Computed values

According to DFT (PBEsol), cubic ScRhPdPb (F-43m) has a cell volume per atom of 17.4 Å^3/atom.
According to DFT (r2SCAN), Mo3Re2C (P4132) has a cell volume per atom of 13.7 Å^3/atom.
According to DFT (r2SCAN), orthorhombic Na<sub>2</sub>NiP<sub>2</sub> (Cmcm) has a cell volume per atom of 19.2 Å^3/atom.
According to DFT (r2SCAN), YPO4 (Cmcm) has a cell volume per atom of 12.1 Å^3/atom. As measured, YPO4 (I41/amd) has a volume of 11.87 Å³/atom (diffraction).
At the DFT (r2SCAN) level, Rb2PtCd (P-3m1) shows a cell volume per atom of 38.3 Å^3/atom.
According to DFT (r2SCAN), rhombohedral Hg<sub>6</sub>TaTe<sub>4</sub>F<sub>9</sub> (R3) has a cell volume per atom of 31.1 Å^3/atom.
According to DFT (r2SCAN), tetragonal samarium vanadate (I4<sub>1</sub>/a) has a cell volume per atom of 12.4 Å^3/atom. Measurements on SmVO4 (I41/amd) find a volume of 13.89 Å³/atom (diffraction).
At the DFT (r2SCAN) level, BeB2S4 (P42/m) shows a cell volume per atom of 24.0 Å^3/atom.
At the r²SCAN+rVV10 level, rhombohedral KSbTe<sub>2</sub> (R-3m) shows a cell volume per atom of 35.0 Å^3/atom.
According to r²SCAN+rVV10, K3SbBr6 (R-3) has a cell volume per atom of 37.1 Å^3/atom.
At the DFT (PBEsol) level, orthorhombic LiTi<sub>2</sub>Al<sub>3</sub> (Cmmm) shows a cell volume per atom of 15.5 Å^3/atom.
According to DFT (r2SCAN), tetragonal NaZnBi (P4/nmm) has a cell volume per atom of 25.8 Å^3/atom.
According to rev-vdW-DF2, rhombohedral Bi<sub>2</sub>TeI (R-3m) has a cell volume per atom of 37.7 Å^3/atom.
At the DFT (r2SCAN) level, rhombohedral Si<sub>2</sub>B<sub>3</sub>P<sub>3</sub> (R3m) shows a cell volume per atom of 13.6 Å^3/atom.
At the DFT (r2SCAN) level, rhombohedral GaGeS (R-3m) shows a cell volume per atom of 22.9 Å^3/atom.
According to DFT (PBE), trigonal YBeI (P-3m1) has a cell volume per atom of 28.5 Å^3/atom.